Calculated properties

r2SCAN+D3(BJ) run on β-AuSe finished: V/N = 23.5 Å³/atom [measured: volume = 23.02 Å³/atom (diffraction)]
PET-OMat-S (machine-learned potential) run on alpha-quartz O2Si finished: V/N = 13.3 Å³/atom [measured: volume = 12.58 Å³/atom (diffraction)]
r2SCAN+D3(BJ) run on AlTe (space group R-3m, #166) finished: V/N = 31.3 Å³/atom
r2SCAN run on Sc6SiSn2Te3 (space group C2/m, #12) finished: V/N = 24.9 Å³/atom
PET-OMat-S (machine-learned potential) run on CuPdV3 (space group I4mm, #107) finished: V/N = 13.5 Å³/atom
PBEsol run on Hf2O9Pb3Ti (space group P3m1, #156) finished: V/N = 13.5 Å³/atom
r2SCAN+rVV10 run on Mg2CoSn (space group P63/mmc), +1% uniaxial strain along [11-20] finished: V/N = 18.0 Å³/atom
PBEsol run on AlGaIn2N4 (space group P-42m, #111), -3% biaxial strain in the (001) plane finished: V/N = 12.7 Å³/atom
BEEF-vdW run on AlLaSe2 (space group Pm, #6) finished: V/N = 25.4 Å³/atom
r2SCAN run on Y2O2Se (space group P-3m1), -2% uniaxial strain along [11-20] finished: V/N = 17.2 Å³/atom
HSE06 run on Al2As3B2P (space group Cm, #8) finished: V/N = 17.4 Å³/atom
rev-vdW-DF2 run on AsBrTe (space group P6_3mc, #186) finished: V/N = 28.9 Å³/atom
HSE06 run on Heusler ScPd2In (space group Fm-3m) finished: V/N = 17.5 Å³/atom
PBEsol run on chalcopyrite AlGaN2 finished: V/N = 10.9 Å³/atom
r2SCAN+rVV10 run on C2F6S (space group P2_1/m, #11), at 2 GPa finished: V/N = 11.7 Å³/atom
PBEsol run on Pd3In (space group Pm-3m), +0.8% uniaxial strain along [110] finished: V/N = 15.7 Å³/atom